Simulation summary

chromium(II,III) fluoride (Cr2F5) (C2/c)
functional: revPBE
largest local magnetic moment (spin contribution): 3.723 μ_B
experiment: ordered moment = 2.66 μB (for Cr, 2 K, neutron powder diffraction)